Computed values

- Co3Cu3Fe2 (P4mm): EAM (force field) (remark: without LO-TO splitting) highest phonon wavenumber at q = 0 (without LO–TO splitting) 294 cm⁻¹
- AgCd2FeTe4 (Cm): SevenNet-l3i5 (machine-learned potential) (remark: without LO-TO splitting) highest phonon wavenumber at q = 0 (without LO–TO splitting) 210 cm⁻¹
- Br3RbSn (Pm-3m), under 2 GPa: LDA (remark: without LO-TO splitting) highest phonon wavenumber at q = 0 (without LO–TO splitting) 152 cm⁻¹
- AgSn (P-6m2), keeping the AgAl lattice: r2SCAN (remark: without LO-TO splitting) highest phonon wavenumber at q = 0 (without LO–TO splitting) 239 cm⁻¹
- YInGaN3 (I4mm): SevenNet-l3i5 (machine-learned potential) (remark: without LO-TO splitting) highest phonon wavenumber at q = 0 (without LO–TO splitting) 658 cm⁻¹
- Ga3PAs2 (Imm2): PBEsol (remark: without LO-TO splitting) highest phonon wavenumber at q = 0 (without LO–TO splitting) 354 cm⁻¹
- MoN (P63/mmc), +1% biaxial strain in the (0001) plane: LDA (remark: without LO-TO splitting) highest phonon wavenumber at q = 0 (without LO–TO splitting) 619 cm⁻¹
- Ru4Ge3Pb (R3): PET-OMat-S (machine-learned potential) (remark: without LO-TO splitting) highest phonon wavenumber at q = 0 (without LO–TO splitting) 263 cm⁻¹
- FeBN2 (P-6m2): LDA (remark: without LO-TO splitting) highest phonon wavenumber at q = 0 (without LO–TO splitting) 1194 cm⁻¹
- CuPt-ordered Ga0.5Al0.5As, uniaxial [0001] strain of -1.5%: GFN1-xTB (tight binding) (remark: without LO-TO splitting) highest phonon wavenumber at q = 0 (without LO–TO splitting) 331 cm⁻¹
- SnSi3 (R3m), on the lattice of GeSi3: GFN1-xTB (tight binding) (remark: without LO-TO splitting) highest phonon wavenumber at q = 0 (without LO–TO splitting) 512 cm⁻¹
- CuAu-ordered In0.5Ga0.5P, (001) plane strained biaxially by -2%: PBE (remark: without LO-TO splitting) highest phonon wavenumber at q = 0 (without LO–TO splitting) 337 cm⁻¹ [experiment: unstrained In0.5Ga0.5P (alloy, F-43m): highest zone-centre phonon = 372 cm⁻¹ (infrared transmission)]
- Cu3Ni3Sn2 (R3m): MACE-MPA-0 (machine-learned potential) (remark: without LO-TO splitting) highest phonon wavenumber at q = 0 (without LO–TO splitting) 206 cm⁻¹
- Ba3GeTe4 (Pm-3m): MACE-MPA-0 (machine-learned potential) (remark: without LO-TO splitting) highest phonon wavenumber at q = 0 (without LO–TO splitting) 108 cm⁻¹
- Hf2ZrNb2N5 (Immm): SevenNet-0 (machine-learned potential) (remark: without LO-TO splitting) highest phonon wavenumber at q = 0 (without LO–TO splitting) 522 cm⁻¹
- Sc2InN3 (P-3m1), +1.2% biaxial strain in the (0001) plane: PET-MAD-S 1.6 (machine-learned potential) (remark: without LO-TO splitting) highest phonon wavenumber at q = 0 (without LO–TO splitting) 635 cm⁻¹